Crystal & Symmetry & Case & Method & Result & expt. \\
\hline
SnZn$_{2}$GeP$_{4}$ & I$\bar{4}$, no. 82 & - & r2SCAN & lattice thermal conductivity along the a axis at 300 K from the Boltzmann transport equation with r2SCAN 32.77 W/(m K); component of the lattice thermal conductivity tensor along b at 300 K (DFT-r2SCAN, BTE) 32.77 W/(m K); lattice thermal conductivity along [001] at 300 K obtained by solving the BTE with r2SCAN force constants 32.04 W/(m K); mean free path above which phonons carry half of the heat at 300 K (Boltzmann transport, r²SCAN) 437.6 nm; average LTC at 300 K excluding isotope scattering, from r2SCAN Boltzmann transport calculations 35.61 W/(m K); four-phonon scattering rate of heat-carrying phonons normalized to their total rate at 300 K (Boltzmann equation, r2SCAN functional) 9.5 % & - \\
SnZn$_{2}$Pt$_{5}$ & I4/mmm, no. 139 & - & r2SCAN & mean atomic volume 15.3 Å³/atom & - \\
Cd$_{3}$MgSe$_{4}$ & P$\bar{4}$3m, no. 215 & - & PBEsol, with the gap widened to HSE06's & high-frequency dielectric constant with the band gap corrected to the HSE06 value 5.7; ε$_{static}$ (E$_{g}$ widened to the HSE06 value) 9.0 & - \\
Cd$_{4}$CaBa & P6/mmm, no. 191 & - & r2SCAN & bulk modulus 34 GPa & - \\
Pd$_{3}$Re & P$\bar{6}$m2, no. 187 & - & r2SCAN+rVV10 & ratio of the second-largest to the largest principal plasma energy 1; flat-surface solar absorptance 29 %; light transmittance τ$_{v}$ of a layer of thickness 10 nm under daylight illumination 17 %; plasmonic quality factor −ε$_{1}$/ε$_{2}$ at 1064 nm 0.49; reflectance (1064 nm) 77 %; polarised reflectance contrast ΔR at 1064 nm 1 points & - \\
Nb$_{3}$Te$_{4}$ & P6$_{3}$/m, no. 176 & - & r2SCAN+rVV10 & net magnetic moment μ 0.00 Bohr magnetons per atom & - \\
NaGaTe₂ & I4/mcm & (110) surface plane & r2SCAN+rVV10 & surface energy σ 0.29 J/m2 & - \\
CuNbO3 & C2/m & - & HSE06 & mean atomic volume 14.1 Å³/atom & volume = 13.54 Å³/atom (diffraction) \\
sodium phosphanide & C2/c, no. 15 & - & perturbation theory (r2SCAN) & AMSET input high-frequency relative permittivity 3.8 & - \\
Al$_{3}$PdY$_{3}$Si$_{2}$ & P$\bar{6}$2m, no. 189 & - & r2SCAN & theoretical E$_{g}$ 0.00 eV & - \\
CuRb$_{3}$O$_{2}$(102) slab & P4$_{1}$2$_{1}$2, no. 92 & - & r2SCAN & surface energy σ 0.35 J/m2 & - \\
Hf$_{3}$AsN & Cmcm, no. 63 & - & r2SCAN & modulus of elasticity in shear 104 GPa; E-modulus 262 GPa & - \\